First-principles data

Compound; Space group; System; Method; Remark; Result; experimental value
InYTe2Cl2; -; 2D sheet; HSE06@PBE; -; calculated band gap 2.7 eV; -
Cu3SbS4; I-43m; using the Na3SbS4 cell parameters; AM05; -; density of states within about 0.2 eV of the Fermi level 0.720 states/eV per atom; -
NiRu2Ge2Si; P3m1; pressure: 3 GPa; DFT (PBEsol); -; change in volume -1.320 %; -
W2TiCN2; P-6m2; -; DFT (PBE); doubtful: it includes the strain energy of another functional's geometry; formation energy -0.9 eV/atom; -
cubic lanthanum gallium oxide; -; -; DFT (PBEsol); doubtful: it includes the strain energy of another functional's geometry; energy relative to the R-3c structure 47.35 meV/atom; -
B2 common salt; Pm-3m; -; DFT-LDA; -; volume 19 Å³/atom; NaCl (Fm-3m): volume = 22.42 Å³/atom (295 K, diffraction)
Ru-Co compound Ru7Co; P4/mmm; uniaxially strained by +1.6% along [001]; DFT (PBEsol); -; "lattice constant a 5.252 Å; lattice constant c 3.789 Å; density 12.18 g/cm³; mean distance to the nearest neighbour 2.605 Å; shortest distance from Ru to its first shell of neighbours 2.584 Å; longest distance from Ru to its first shell of neighbours 2.674 Å"; -
Fe-Co-Pt compound Fe2Co3Pt3; P4mm; -; PET-OMat-S (machine-learned potential); -; volume 13 Å³/atom; -
Hf5S2Se8; P-3m1; under biaxial strain of -1.5% in the (0001) plane; DFT (PBE); doubtful: the gap is so narrow that the bands may be crossed or inverted; calculated smallest direct gap 1.175 eV; -
In-Sn compound In5Sn; R32; under biaxial strain of +1% in the (0001) plane; DFT-LDA; doubtful: the k-mesh, or the interpolation on it, may be too coarse; density of states within about 0.2 eV of the Fermi level 0.484 states/eV per atom; -
Pt2GeSi; Pmc21; shear strain of +1.12% between the [001] and [100] directions; DFT (PBEsol); -; calculated band gap 0.0 eV; -
strontium boride; Pm-3m; -; DFT (PBEsol); without LO-TO splitting; highest zone-center phonon 1237 cm-1; -
EuGeN2; P3m1; uniaxially strained by +1.2% along [1-100]; DFT (PBEsol); -; "mean Fermi velocity 0.946 10⁵ m/s; largest spin moment on one atom 6.372 μB; energy relative to the unstrained cell 0.307 meV/atom; uniaxial stress, positive in tension 0.506 GPa"; -
Ag-Zn-Sn compound Ag3Zn3Sn2; Pmm2; -; PET-OMAD-S (machine-learned potential); -; bulk modulus 74 GPa; -
MoW3S3Se5; P3m1; uniaxially strained by -1% along [11-20]; PBE+D3(BJ); -; mean transverse strain 0.167 %; -
silver telluride (Ag4Te3); R-3m; -; PET-OMat-S (machine-learned potential); -; formation energy 0.0 eV/atom; -